[r2SCAN+rVV10] hexagonal GST-147, -1.2% biaxial strain in the (0001) plane: length of lattice vector a = 4.223 Å, length of lattice vector c = 24.42 Å, density ρ = 6.397 g/cm³, mean distance to the closest neighbouring atom = 2.997 Å, d_min(Sb–first shell) = 2.986 Å, distance from Sb to its farthest first-shell neighbor = 3.169 Å; vs experimental value: unstrained GeSb4Te7 (hexagonal layered 12-layer stack, P-3m1): a = 4.24, c = 23.8 Å (powder X-ray diffraction); unstrained GeSb4Te7 (trigonal, P-3m1): density 6.503 g/cm³ (calculated from lattice parameters)
[DFT-PBEsol] germanium, nanosheet: mean distance to the closest neighbouring atom = 2.334 Å, thickness between the outermost atoms = 0.000 Å, length of lattice vector a = 4.043 Å, average Ge-site bond length (3 nearest neighbors) = 2.334 Å